Relaxed structures from a DFT study of Te on S's site in CdS (F-43m)

They can include metastable forms and reference structures, such as a clean host or a free molecule. Learned potentials proposed many of the starting structures, and made any amorphous part.

A periodic cell (Cd27S26Te), relaxed in r2SCAN:
54
Lattice="-8.8163 0 8.8163 0 8.8163 8.8163 -8.8163 8.8163 0" pbc="T T T"
Cd -2.944 2.944 0.001
Cd -5.875 5.875 -0.001
Cd -2.943 0.006 2.938
Cd -5.876 2.944 2.937
Cd -8.814 5.873 2.939
Cd -0.113 3.065 3.059
Cd -5.761 8.705 3.053
S -4.406 4.406 4.407
S -7.357 7.315 4.438
S -10.312 10.27 4.44
Cd -2.935 2.954 5.876
Cd -11.753 5.884 5.878
Cd -5.868 5.884 5.876
Cd -0.005 5.883 5.876
Cd -8.814 8.821 5.885
Cd -2.937 8.813 5.875
Cd -5.876 11.756 5.886
S -7.359 4.438 7.314
S -10.283 7.343 7.346
S -4.405 7.345 7.346
S -13.188 10.269 7.313
S -7.345 10.281 7.35
S -10.28 13.222 7.348
Cd -5.754 3.066 8.693
Cd -0.115 8.706 8.698
Cd -8.815 5.891 8.816
Cd -2.936 5.882 8.806
Cd -11.745 8.821 8.816
Cd -5.876 8.82 8.814
Cd -8.815 11.759 8.815
S -10.312 4.437 10.273
S -13.191 7.314 10.273
S -7.345 7.346 10.285
Te -16.159 10.293 10.283
S -10.281 10.282 10.285
S -4.407 10.281 10.286
S -7.345 13.22 10.285
S -13.189 13.254 10.3
S -10.312 16.13 10.298
Cd -11.75 5.884 11.762
Cd -5.877 5.89 11.753
Cd -8.816 8.821 11.753
Cd -11.747 11.757 11.752
S -10.281 7.346 13.225
S -7.345 10.282 13.221
S -10.286 13.222 13.226
S -13.22 16.159 13.225
S -13.193 10.296 13.254
S -16.143 13.254 13.259
Cd -5.875 8.82 14.684
Cd -8.814 11.759 14.684
S -10.313 10.296 16.132
S -16.147 16.13 16.133
S -13.22 13.223 16.161

A periodic cell (Cd27S26Te, charge +2), relaxed in r2SCAN:
54
Lattice="-8.8163 0 8.8163 0 8.8163 8.8163 -8.8163 8.8163 0" pbc="T T T"
Cd -5.901 5.865 0.042
Cd -3.303 6.249 3.177
Cd -5.962 8.904 3.164
Cd -8.837 11.781 3.854
S -4.403 4.371 4.334
S -7.488 7.388 4.383
S -10.403 10.105 4.629
Cd -5.89 5.946 5.729
Cd -3.007 2.96 5.932
Cd -11.722 5.856 5.934
Cd -0.012 5.945 5.939
Cd -8.86 8.696 6.107
Cd -5.752 11.798 6.115
S -7.328 4.443 7.118
S -4.427 7.356 7.241
S -10.295 13.228 7.316
S -13.232 10.24 7.359
S -7.336 10.267 7.381
S -10.3 7.198 7.561
Cd -5.718 3.181 8.565
Cd -0.246 8.649 8.558
Cd -2.974 5.91 8.732
Cd -8.641 5.758 8.81
Cd -5.851 8.784 8.812
Cd -2.821 11.586 8.809
Cd -8.833 11.767 8.795
Cd -11.741 8.845 8.856
Te -16.603 10.707 10.066
S -9.538 3.654 10.213
S -13.21 13.273 10.246
S -10.344 16.141 10.243
S -7.317 7.296 10.288
S -13.418 7.534 10.307
S -4.366 10.246 10.278
S -10.284 10.302 10.287
S -7.372 13.215 10.278
Cd -8.787 8.83 11.678
Cd -5.889 11.727 11.666
Cd -11.746 11.816 11.694
Cd -8.875 14.684 11.688
Cd -14.631 14.725 11.758
Cd -11.779 17.581 11.753
S -10.25 7.336 13.166
S -7.298 10.238 13.156
S -13.269 10.421 13.209
S -10.313 13.248 13.197
S -13.179 16.121 13.282
S -15.977 13.336 13.452
Cd -8.795 11.741 14.521
Cd -11.822 8.833 14.559
Cd -5.865 8.813 14.657
S -10.318 10.269 15.938
S -16.115 16.171 16.177
S -13.077 13.241 16.376

A periodic cell (Cd27S26Te, charge +1, atomic moments summing to 0.7 μB), relaxed in r2SCAN:
54
Lattice="-8.8163 0 8.8163 0 8.8163 8.8163 -8.8163 8.8163 0" pbc="T T T"
Cd -2.958 5.898 2.964
Cd -0.141 3.117 3.086
Cd -5.766 8.712 3.055
S -4.41 4.393 4.415
S -7.361 7.316 4.431
S -10.299 10.263 4.44
Cd -2.94 2.952 5.885
Cd -11.747 5.867 5.892
Cd -5.866 5.893 5.871
Cd -0.026 5.89 5.894
Cd -8.802 8.813 5.901
Cd -2.944 8.82 5.879
Cd -5.878 11.743 5.899
S -7.367 4.447 7.314
S -4.404 7.338 7.349
S -13.208 10.27 7.341
S -10.287 7.343 7.352
S -7.338 10.268 7.362
S -10.284 13.205 7.359
Cd -5.747 3.119 8.692
Cd -0.13 8.707 8.701
Cd -8.817 5.903 8.83
Cd -2.931 5.886 8.806
Cd -11.74 8.817 8.828
Cd -5.871 8.805 8.829
Cd -8.809 11.744 8.822
Cd -2.959 11.748 8.83
Cd -5.881 14.676 8.819
S -10.33 4.443 10.278
S -13.207 7.317 10.272
S -7.342 7.338 10.3
Te -16.176 10.309 10.29
S -10.278 10.273 10.292
S -4.409 10.268 10.299
S -7.345 13.207 10.29
S -13.185 13.26 10.317
S -10.311 16.129 10.309
Cd -8.815 8.814 11.762
Cd -11.738 11.749 11.755
Cd -5.881 11.747 11.759
Cd -14.692 14.714 11.778
Cd -8.813 14.677 11.754
Cd -11.768 17.626 11.768
S -10.29 7.343 13.232
S -7.348 10.274 13.232
S -10.285 13.218 13.229
S -13.198 10.295 13.252
S -16.146 13.255 13.28
S -13.217 16.155 13.251
Cd -5.886 8.816 14.694
Cd -8.817 11.754 14.686
S -10.32 10.298 16.138
S -16.155 16.128 16.149
S -13.223 13.214 16.17

A periodic cell (Cd64S63Te), relaxed in r2SCAN:
128
Lattice="-11.755 0 11.755 0 11.755 11.755 -11.755 11.755 0" pbc="T T T"
Cd -2.941 2.939 0.003
Cd -8.818 8.815 0.001
Cd -2.941 0.004 2.938
Cd -5.878 2.939 2.939
Cd -8.817 5.878 2.938
Cd -5.851 8.791 2.95
Cd -2.967 5.907 2.951
Cd -0.125 3.067 3.065
Cd -8.693 11.631 3.062
S -4.414 4.41 4.411
S -7.345 7.341 4.41
S -10.291 10.239 4.453
S -13.27 13.22 4.455
Cd -8.817 2.939 5.877
Cd -2.966 2.953 5.905
Cd -5.877 5.881 5.878
Cd -0.012 5.907 5.906
Cd -14.695 8.816 5.878
Cd -8.805 8.791 5.904
Cd -2.94 8.817 5.879
Cd -5.851 11.746 5.904
Cd -11.754 11.758 5.88
Cd -8.818 14.693 5.881
S -7.344 4.41 7.341
S -10.301 7.346 7.346
S -4.408 7.346 7.347
S -13.225 10.283 7.348
S -16.163 13.207 7.347
S -10.286 13.223 7.348
S -7.344 10.282 7.352
S -13.227 16.165 7.353
Cd -8.818 0.003 8.813
Cd -11.753 2.938 8.813
Cd -5.849 2.953 8.787
Cd -14.695 5.879 8.816
Cd -8.805 5.907 8.788
Cd -2.939 5.881 8.816
Cd -17.632 8.816 8.815
Cd -11.76 8.82 8.819
Cd -5.876 8.817 8.815
Cd -0.011 8.791 8.789
Cd -2.966 11.746 8.789
Cd -14.691 11.751 8.819
Cd -8.817 11.756 8.817
Cd -11.755 14.694 8.817
Cd -5.881 14.7 8.82
Cd -8.812 17.631 8.819
S -10.29 4.453 10.239
S -19.055 13.22 10.239
S -13.225 7.346 10.285
S -7.344 7.351 10.283
S -16.163 10.283 10.285
S -10.285 10.284 10.287
S -4.413 10.282 10.283
S -13.224 13.223 10.286
S -7.347 13.222 10.287
S -16.157 16.165 10.283
S -10.286 16.161 10.287
S -13.226 19.096 10.284
Cd -8.69 3.067 11.628
Cd -0.125 11.632 11.63
Cd -5.849 5.907 11.743
Cd -14.691 8.82 11.75
Cd -2.966 8.791 11.744
Cd -11.754 5.881 11.757
Cd -8.817 8.818 11.755
Cd -17.631 11.758 11.756
Cd -11.755 11.756 11.755
Cd -5.878 11.756 11.756
Cd -14.694 14.694 11.755
Cd -8.817 14.694 11.755
Cd -11.755 17.633 11.755
Cd -5.881 17.631 11.75
S -13.27 4.453 13.221
S -16.164 7.346 13.209
S -10.286 7.345 13.225
S -19.057 10.239 13.22
S -13.224 10.284 13.225
S -7.347 10.284 13.224
Te -22.041 13.227 13.224
S -16.164 13.223 13.224
S -10.286 13.222 13.225
S -4.408 13.223 13.225
S -19.056 16.208 13.228
S -13.224 16.161 13.224
S -7.347 16.161 13.225
S -16.162 19.101 13.24
S -10.286 19.1 13.225
S -13.269 21.994 13.229
Cd -8.818 5.881 14.692
Cd -11.755 8.818 14.693
Cd -5.88 8.821 14.699
Cd -14.694 11.756 14.693
Cd -8.817 11.756 14.693
Cd -17.631 14.693 14.691
Cd -11.755 14.694 14.693
Cd -14.692 17.63 14.698
Cd -11.754 20.57 14.692
S -13.227 7.351 16.167
S -16.158 10.282 16.166
S -10.286 10.284 16.163
S -19.058 13.227 16.208
S -13.224 13.222 16.163
S -7.347 13.223 16.163
S -22.036 16.208 16.21
S -16.163 16.162 16.164
S -10.285 16.161 16.163
S -19.101 19.101 16.164
S -13.225 19.099 16.164
S -16.163 22.038 16.164
Cd -8.811 8.82 17.629
Cd -11.755 11.756 17.631
Cd -5.88 11.751 17.629
Cd -14.691 14.7 17.629
Cd -17.632 17.634 17.633
Cd -11.76 17.63 17.629
S -13.227 10.282 19.097
S -16.163 13.239 19.102
S -10.285 13.223 19.102
S -19.101 16.162 19.103
S -13.225 16.162 19.101
S -22.025 19.101 19.103
S -16.163 19.099 19.102
S -19.101 22.038 19.101
S -13.27 13.228 21.996
S -16.163 16.162 22.041
S -19.101 19.099 22.04
S -22.036 21.995 21.996

A periodic cell (Cd64S63Te, charge +2), relaxed in r2SCAN:
128
Lattice="-11.755 0 11.755 0 11.755 11.755 -11.755 11.755 0" pbc="T T T"
Cd -3.189 6.13 3.262
Cd -8.569 11.509 3.274
Cd -11.844 14.784 3.844
S -4.395 4.32 4.415
S -7.333 7.352 4.375
S -10.366 10.271 4.411
S -13.373 13.084 4.635
Cd -5.881 5.867 5.847
Cd -14.68 8.781 5.902
Cd -8.824 8.802 5.853
Cd -11.762 11.663 6.04
Cd -8.724 14.701 6.04
Cd -14.793 14.674 6.06
Cd -11.734 17.733 6.06
S -7.306 4.376 7.298
S -4.389 7.327 7.296
S -10.307 7.368 7.298
S -7.348 10.286 7.294
S -13.236 10.192 7.449
S -16.213 13.154 7.446
S -10.263 13.2 7.376
S -13.211 16.149 7.372
Cd -8.727 5.961 8.665
Cd -3.021 11.668 8.667
Cd -14.66 5.846 8.823
Cd -2.945 5.885 8.819
Cd -17.608 8.794 8.837
Cd -5.872 8.812 8.755
Cd -8.78 11.719 8.842
Cd -17.646 14.701 8.846
Cd -11.736 14.674 8.85
Cd -11.761 20.586 8.847
Cd -11.735 8.739 8.898
Cd -14.686 11.713 8.88
Cd -5.799 14.675 8.899
Cd -8.774 17.625 8.881
S -10.226 4.454 10.052
S -7.322 7.35 10.246
S -4.412 10.26 10.246
S -16.156 10.239 10.344
S -10.261 10.254 10.302
S -19.107 13.201 10.303
S -13.206 13.202 10.3
S -7.316 13.199 10.302
S -10.265 16.143 10.3
S -16.152 16.157 10.284
S -13.219 19.09 10.284
S -13.192 7.242 10.371
Cd -8.68 3.167 11.544
Cd -0.225 11.619 11.544
Cd -11.583 5.803 11.678
Cd -5.835 5.918 11.724
Cd -2.978 8.776 11.725
Cd -2.864 14.523 11.677
Cd -14.669 14.696 11.747
Cd -11.757 17.609 11.747
Cd -14.631 8.805 11.767
Cd -8.775 8.797 11.755
Cd -11.721 11.747 11.76
Cd -5.857 11.714 11.756
Cd -17.593 11.773 11.759
Cd -8.807 14.66 11.76
Cd -5.865 17.571 11.767
Cd -8.833 20.533 11.759
S -12.562 3.745 13.076
Te -22.556 13.738 13.08
S -16.137 7.319 13.215
S -10.261 7.3 13.213
S -19.132 10.314 13.206
S -13.198 10.277 13.233
S -7.315 10.252 13.234
S -16.135 13.219 13.223
S -10.26 13.198 13.239
S -4.362 13.198 13.213
S -13.212 16.15 13.227
S -7.34 16.136 13.232
S -19.061 16.202 13.206
S -16.157 19.095 13.237
S -10.281 19.072 13.222
S -13.264 21.999 13.205
Cd -17.634 8.821 14.649
Cd -5.885 14.64 14.65
Cd -17.583 14.722 14.644
Cd -11.782 20.523 14.643
Cd -11.699 8.825 14.65
Cd -8.788 11.728 14.692
Cd -14.669 11.753 14.693
Cd -11.739 14.679 14.683
Cd -14.682 17.622 14.685
Cd -8.813 17.61 14.693
Cd -20.514 17.655 14.685
Cd -17.614 20.554 14.723
Cd -14.713 23.456 14.685
S -16.167 10.272 16.13
S -13.137 7.334 16.173
S -10.247 10.243 16.156
S -13.205 13.209 16.157
S -7.305 13.185 16.155
S -19.088 13.305 16.169
S -10.271 16.144 16.156
S -16.158 16.163 16.154
S -19.071 19.081 16.197
S -13.225 19.096 16.153
S -16.143 22.01 16.195
S -21.899 16.312 16.39
Cd -14.682 8.823 17.604
Cd -11.729 11.729 17.589
Cd -17.615 11.764 17.61
Cd -14.679 14.693 17.596
Cd -8.788 14.67 17.588
Cd -11.752 17.62 17.596
Cd -20.533 20.565 17.648
Cd -17.625 23.473 17.647
Cd -17.596 17.62 17.658
S -10.242 13.181 19.046
S -13.192 10.245 19.055
S -16.183 13.246 19.055
S -13.225 16.164 19.063
S -16.136 19.074 19.143
S -19.077 22.015 19.135
S -19.01 16.174 19.205
S -21.97 19.151 19.202
Cd -11.728 14.668 20.447
Cd -8.807 11.749 20.553
S -13.27 13.165 21.808
S -16.059 16.131 22.126
S -19.057 19.094 22.099
S -22.017 22.045 22.057

A periodic cell (Cd64S63Te, charge +1, atomic moments summing to 0.7 μB), relaxed in r2SCAN:
128
Lattice="-11.755 0 11.755 0 11.755 11.755 -11.755 11.755 0" pbc="T T T"
Cd -5.859 8.8 2.95
Cd -2.978 5.92 2.955
Cd -0.137 3.112 3.076
Cd -8.694 11.642 3.061
S -4.412 4.407 4.412
S -7.345 7.34 4.41
S -10.291 10.247 4.444
S -13.253 13.222 4.441
Cd -2.962 2.953 5.902
Cd -5.878 5.882 5.879
Cd -0.017 5.919 5.915
Cd -14.693 8.816 5.88
Cd -8.803 8.798 5.898
Cd -2.945 8.825 5.879
Cd -11.747 11.758 5.885
Cd -5.853 11.75 5.902
Cd -8.814 14.693 5.888
S -7.346 4.408 7.344
S -4.41 7.346 7.348
S -10.303 7.354 7.341
S -13.225 10.289 7.345
S -16.164 13.21 7.35
S -10.284 13.224 7.349
S -7.346 10.286 7.35
S -13.227 16.161 7.353
Cd -5.857 2.954 8.795
Cd -14.694 5.88 8.818
Cd -8.803 5.92 8.78
Cd -2.944 5.881 8.815
Cd -17.632 8.817 8.817
Cd -11.758 8.826 8.821
Cd -5.877 8.825 8.814
Cd -0.018 8.796 8.792
Cd -14.686 11.754 8.823
Cd -8.815 11.757 8.823
Cd -2.971 11.75 8.787
Cd -11.753 14.695 8.821
Cd -5.882 14.701 8.822
Cd -8.812 17.63 8.821
S -10.298 4.466 10.235
S -13.229 7.354 10.284
S -7.345 7.355 10.284
S -16.166 10.29 10.284
S -10.285 10.286 10.289
S -4.413 10.286 10.285
S -19.077 13.226 10.26
S -13.222 13.224 10.288
S -7.346 13.224 10.289
S -16.162 16.162 10.286
S -10.285 16.162 10.287
S -13.229 19.094 10.284
Cd -8.687 3.115 11.624
Cd -0.135 11.639 11.624
Cd -5.844 5.919 11.742
Cd -2.964 8.796 11.741
Cd -11.758 5.899 11.757
Cd -14.692 8.828 11.752
Cd -8.816 8.823 11.759
Cd -17.627 11.761 11.76
Cd -11.753 11.759 11.758
Cd -5.88 11.758 11.758
Cd -14.688 14.696 11.757
Cd -8.817 14.695 11.757
Cd -2.95 14.695 11.757
Cd -11.755 17.631 11.755
Cd -5.884 17.631 11.751
Cd -8.821 20.567 11.754
S -13.277 4.463 13.217
S -10.286 7.348 13.229
S -16.17 7.353 13.208
S -19.067 10.248 13.215
S -13.224 10.287 13.226
S -7.347 10.287 13.229
Te -22.048 13.242 13.222
S -16.163 13.226 13.224
S -10.285 13.225 13.226
S -4.408 13.225 13.229
S -19.054 16.219 13.238
S -13.223 16.163 13.225
S -7.347 16.162 13.226
S -16.16 19.107 13.244
S -10.286 19.1 13.224
S -13.266 22.001 13.23
Cd -8.816 5.898 14.703
Cd -11.756 8.825 14.697
Cd -5.881 8.826 14.701
Cd -14.691 11.759 14.695
Cd -8.819 11.759 14.694
Cd -2.945 11.759 14.692
Cd -17.623 14.696 14.694
Cd -11.754 14.695 14.694
Cd -5.883 14.696 14.694
Cd -14.689 17.631 14.698
Cd -8.817 17.632 14.693
Cd -11.754 20.567 14.69
S -13.229 7.354 16.168
S -16.162 10.286 16.163
S -10.286 10.288 16.167
S -19.059 13.234 16.204
S -13.224 13.225 16.164
S -7.349 13.225 16.166
S -22.032 16.216 16.219
S -16.162 16.167 16.165
S -10.286 16.163 16.163
S -19.098 19.109 16.173
S -13.225 19.104 16.163
S -16.161 22.044 16.169
Cd -8.813 8.828 17.634
Cd -11.757 11.76 17.632
Cd -5.886 11.754 17.629
Cd -14.69 14.702 17.629
Cd -8.82 14.697 17.63
Cd -17.63 17.635 17.636
Cd -11.76 17.632 17.628
S -13.229 10.286 19.098
S -16.166 13.243 19.1
S -10.287 13.227 19.105
S -19.1 16.165 19.104
S -13.226 16.168 19.101
S -22.025 19.106 19.109
S -16.162 19.104 19.104
S -19.102 22.046 19.11
Cd -8.825 11.761 20.569
Cd -11.758 14.697 20.564
S -13.274 13.236 21.994
S -16.165 16.166 22.041
S -19.102 19.102 22.04
S -22.04 22.001 22.002

A periodic cell (Cd27S26Te, charge +2), relaxed in HSE06 with forces of up to 0.17 eV/Å left:
54
Lattice="-8.8163 0 8.8163 0 8.8163 8.8163 -8.8163 8.8163 0" pbc="T T T"
Cd -5.907 5.871 0.041
Cd -3.306 6.254 3.183
Cd -5.957 8.901 3.172
Cd -8.84 11.784 3.84
S -4.408 4.382 4.334
S -7.475 7.382 4.393
S -10.389 10.12 4.633
Cd -5.891 5.94 5.742
Cd -3.014 2.962 5.93
Cd -11.72 5.855 5.932
Cd -0.014 5.95 5.935
Cd -8.852 8.695 6.103
Cd -5.753 11.79 6.111
S -7.327 4.435 7.133
S -4.426 7.355 7.24
S -10.294 13.226 7.312
S -13.238 10.249 7.359
S -7.339 10.267 7.383
S -10.294 7.205 7.558
Cd -5.718 3.183 8.568
Cd -0.247 8.652 8.562
Cd -2.974 5.908 8.73
Cd -8.63 5.767 8.809
Cd -5.85 8.785 8.805
Cd -2.828 11.574 8.808
Cd -8.834 11.767 8.797
Cd -11.745 8.849 8.856
Te -16.614 10.725 10.019
S -9.523 3.64 10.198
S -13.209 13.275 10.243
S -10.345 16.14 10.238
S -7.306 7.299 10.287
S -13.413 7.53 10.314
S -4.367 10.237 10.28
S -10.283 10.302 10.286
S -7.372 13.216 10.278
Cd -8.787 8.828 11.676
Cd -5.889 11.727 11.668
Cd -11.749 11.811 11.697
Cd -8.871 14.689 11.692
Cd -14.637 14.716 11.761
Cd -11.77 17.584 11.759
S -10.258 7.343 13.165
S -7.306 10.242 13.155
S -13.264 10.409 13.218
S -10.309 13.245 13.194
S -13.183 16.121 13.277
S -15.992 13.323 13.456
Cd -8.795 11.741 14.532
Cd -11.818 8.831 14.568
Cd -5.869 8.816 14.655
S -10.313 10.264 15.949
S -16.126 16.176 16.175
S -13.083 13.235 16.372

A periodic cell (Cd27S26Te), relaxed in HSE06:
54
Lattice="-8.8163 0 8.8163 0 8.8163 8.8163 -8.8163 8.8163 0" pbc="T T T"
Cd -2.944 2.944 0.001
Cd -5.875 5.875 -0.001
Cd -2.943 0.006 2.938
Cd -5.876 2.944 2.937
Cd -8.814 5.873 2.939
Cd -0.113 3.065 3.059
Cd -5.761 8.705 3.053
S -4.406 4.406 4.407
S -7.357 7.315 4.438
S -10.312 10.27 4.44
Cd -2.935 2.954 5.876
Cd -11.753 5.884 5.878
Cd -5.868 5.884 5.876
Cd -0.005 5.883 5.876
Cd -8.814 8.821 5.885
Cd -2.937 8.813 5.875
Cd -5.876 11.756 5.886
S -7.359 4.438 7.314
S -10.283 7.343 7.346
S -4.405 7.345 7.346
S -13.188 10.269 7.313
S -7.345 10.281 7.35
S -10.28 13.222 7.348
Cd -5.754 3.066 8.693
Cd -0.115 8.706 8.698
Cd -8.815 5.891 8.816
Cd -2.936 5.882 8.806
Cd -11.745 8.821 8.816
Cd -5.876 8.82 8.814
Cd -8.815 11.759 8.815
S -10.312 4.437 10.273
S -13.191 7.314 10.273
S -7.345 7.346 10.285
Te -16.159 10.293 10.283
S -10.281 10.282 10.285
S -4.407 10.281 10.286
S -7.345 13.22 10.285
S -13.189 13.254 10.3
S -10.312 16.13 10.298
Cd -11.75 5.884 11.762
Cd -5.877 5.89 11.753
Cd -8.816 8.821 11.753
Cd -11.747 11.757 11.752
S -10.281 7.346 13.225
S -7.345 10.282 13.221
S -10.286 13.222 13.226
S -13.22 16.159 13.225
S -13.193 10.296 13.254
S -16.143 13.254 13.259
Cd -5.875 8.82 14.684
Cd -8.814 11.759 14.684
S -10.313 10.296 16.132
S -16.147 16.13 16.133
S -13.22 13.223 16.161

A periodic cell (Cd27S26Te, charge +1, net moment 1 μB), relaxed in HSE06 with forces of up to 0.12 eV/Å left:
54
Lattice="-8.8163 0 8.8163 0 8.8163 8.8163 -8.8163 8.8163 0" pbc="T T T"
Cd -2.954 5.886 2.957
Cd -0.138 3.183 3.086
Cd -5.742 8.693 3.069
S -4.402 4.381 4.414
S -7.357 7.318 4.42
S -10.265 10.272 4.392
Cd -11.752 5.88 5.876
Cd -5.862 5.888 5.86
Cd -0.02 5.885 5.894
Cd -8.79 8.819 5.893
Cd -2.94 8.805 5.879
Cd -11.749 11.748 5.872
Cd -5.865 11.746 5.898
S -7.378 4.44 7.305
S -4.405 7.328 7.347
S -10.288 7.361 7.335
S -10.29 13.198 7.346
S -13.229 10.262 7.354
S -7.34 10.28 7.353
Cd -5.711 3.18 8.645
Cd -0.124 8.695 8.67
Cd -8.818 5.919 8.812
Cd -2.921 5.889 8.804
Cd -11.731 8.812 8.839
Cd -5.872 8.817 8.814
Cd -2.955 11.747 8.807
Cd -8.809 11.752 8.822
Cd -5.877 14.676 8.817
S -10.322 4.444 10.255
S -13.206 7.317 10.272
S -7.344 7.347 10.287
Te -16.159 10.28 10.283
S -10.278 10.277 10.29
S -4.409 10.282 10.282
S -7.343 13.214 10.284
S -13.184 13.253 10.318
S -10.29 16.138 10.294
Cd -2.95 8.82 11.728
Cd -5.882 11.753 11.747
Cd -8.811 14.674 11.749
Cd -5.871 5.92 11.759
Cd -8.819 8.813 11.759
Cd -11.733 11.741 11.765
S -10.288 7.33 13.229
S -7.347 10.278 13.218
S -10.285 13.223 13.224
S -13.206 16.178 13.229
S -13.195 10.289 13.253
S -16.126 13.263 13.27
Cd -5.898 8.812 14.668
Cd -8.825 11.744 14.668
S -10.312 10.291 16.133
S -16.145 16.129 16.144
S -13.217 13.224 16.16

A periodic cell (Cd27S26Te, charge +2), relaxed in DD-RSH-CAM with forces of up to 0.29 eV/Å left:
54
Lattice="-8.8163 0 8.8163 0 8.8163 8.8163 -8.8163 8.8163 0" pbc="T T T"
Cd -5.905 5.872 0.043
Cd -3.296 6.244 3.166
Cd -5.968 8.912 3.163
Cd -8.839 11.784 3.846
S -4.406 4.382 4.332
S -7.474 7.385 4.391
S -10.391 10.117 4.638
Cd -5.894 5.938 5.741
Cd -3.017 2.958 5.931
Cd -11.72 5.855 5.933
Cd -8.854 8.691 6.104
Cd -5.749 11.792 6.113
S -7.33 4.434 7.134
S -4.426 7.355 7.237
S -10.293 13.226 7.307
S -13.239 10.246 7.361
S -7.339 10.268 7.378
S -10.295 7.202 7.563
Cd -5.715 3.186 8.565
Cd -0.25 8.648 8.559
Cd -2.973 5.907 8.73
Cd -8.63 5.764 8.812
Cd -5.851 8.785 8.803
Cd -2.825 11.574 8.811
Cd -8.834 11.767 8.796
Cd -11.747 8.847 8.858
Te -16.625 10.737 10.016
S -9.517 3.635 10.204
S -13.209 13.276 10.244
S -10.347 16.139 10.239
S -7.306 7.299 10.286
S -13.417 7.534 10.316
S -4.367 10.237 10.28
S -10.283 10.302 10.286
S -7.373 13.216 10.278
Cd -8.787 8.827 11.676
Cd -5.888 11.727 11.668
Cd -11.75 11.81 11.698
Cd -8.87 14.689 11.693
Cd -14.638 14.715 11.763
Cd -11.769 17.584 11.76
S -10.259 7.341 13.164
S -7.305 10.242 13.154
S -13.266 10.409 13.217
S -10.31 13.246 13.194
S -13.182 16.121 13.277
S -15.988 13.327 13.461
Cd -8.796 11.74 14.531
Cd -11.815 8.834 14.567
Cd -5.868 8.815 14.655
Cd -8.827 5.954 14.752
S -10.312 10.268 15.95
S -16.123 16.178 16.177
S -13.079 13.237 16.377

A periodic cell (Cd27S26Te), relaxed in DD-RSH-CAM:
54
Lattice="-8.8163 0 8.8163 0 8.8163 8.8163 -8.8163 8.8163 0" pbc="T T T"
Cd -2.944 2.944 0.001
Cd -5.875 5.875 -0.001
Cd -2.943 0.006 2.938
Cd -5.876 2.944 2.937
Cd -8.814 5.873 2.939
Cd -0.113 3.065 3.059
Cd -5.761 8.705 3.053
S -4.406 4.406 4.407
S -7.357 7.315 4.438
S -10.312 10.27 4.44
Cd -2.935 2.954 5.876
Cd -11.753 5.884 5.878
Cd -5.868 5.884 5.876
Cd -0.005 5.883 5.876
Cd -8.814 8.821 5.885
Cd -2.937 8.813 5.875
Cd -5.876 11.756 5.886
S -7.359 4.438 7.314
S -10.283 7.343 7.346
S -4.405 7.345 7.346
S -13.188 10.269 7.313
S -7.345 10.281 7.35
S -10.28 13.222 7.348
Cd -5.754 3.066 8.693
Cd -0.115 8.706 8.698
Cd -8.815 5.891 8.816
Cd -2.936 5.882 8.806
Cd -11.745 8.821 8.816
Cd -5.876 8.82 8.814
Cd -8.815 11.759 8.815
S -10.312 4.437 10.273
S -13.191 7.314 10.273
S -7.345 7.346 10.285
Te -16.159 10.293 10.283
S -10.281 10.282 10.285
S -4.407 10.281 10.286
S -7.345 13.22 10.285
S -13.189 13.254 10.3
S -10.312 16.13 10.298
Cd -11.75 5.884 11.762
Cd -5.877 5.89 11.753
Cd -8.816 8.821 11.753
Cd -11.747 11.757 11.752
S -10.281 7.346 13.225
S -7.345 10.282 13.221
S -10.286 13.222 13.226
S -13.22 16.159 13.225
S -13.193 10.296 13.254
S -16.143 13.254 13.259
Cd -5.875 8.82 14.684
Cd -8.814 11.759 14.684
S -10.313 10.296 16.132
S -16.147 16.13 16.133
S -13.22 13.223 16.161

A periodic cell (Cd27S26Te, charge +1, net moment 1 μB), relaxed in DD-RSH-CAM:
54
Lattice="-8.8163 0 8.8163 0 8.8163 8.8163 -8.8163 8.8163 0" pbc="T T T"
Cd -2.955 5.885 2.957
Cd -0.149 3.205 3.098
Cd -5.726 8.676 3.085
S -4.402 4.381 4.414
S -7.361 7.317 4.421
S -10.26 10.27 4.387
Cd -11.751 5.879 5.876
Cd -5.862 5.888 5.859
Cd -0.02 5.884 5.895
Cd -8.788 8.817 5.897
Cd -2.94 8.803 5.879
Cd -11.749 11.747 5.872
Cd -5.864 11.746 5.902
S -7.384 4.444 7.302
S -4.405 7.328 7.348
S -10.289 7.361 7.334
S -10.291 13.198 7.346
S -13.233 10.259 7.358
S -7.34 10.281 7.354
Cd -5.698 3.203 8.631
Cd -0.139 8.678 8.653
Cd -8.818 5.922 8.812
Cd -2.92 5.888 8.804
Cd -11.727 8.81 8.841
Cd -5.872 8.816 8.814
Cd -2.959 11.747 8.805
Cd -8.808 11.752 8.822
Cd -5.877 14.672 8.817
S -10.326 4.447 10.25
S -13.205 7.315 10.269
S -7.344 7.348 10.287
Te -16.161 10.267 10.285
S -10.276 10.278 10.29
S -4.41 10.283 10.282
S -7.343 13.214 10.284
S -13.181 13.256 10.323
S -10.29 16.137 10.298
Cd -2.953 8.818 11.726
Cd -5.883 11.753 11.747
Cd -8.811 14.671 11.749
Cd -5.87 5.923 11.76
Cd -8.819 8.813 11.759
Cd -11.729 11.74 11.766
S -10.288 7.33 13.229
S -7.347 10.279 13.217
S -10.285 13.225 13.224
S -13.205 16.178 13.23
S -13.193 10.292 13.256
S -16.12 13.267 13.274
Cd -5.9 8.81 14.664
Cd -8.827 11.743 14.665
S -10.314 10.294 16.131
S -16.141 16.127 16.142
S -13.217 13.225 16.16
